Simulation summary

PBE+D3(BJ) gives SiO2 (Fd-3m) a volume of 17.6 Å³ per atom. Experiment gives it a volume of 15.04 Å³/atom (diffraction).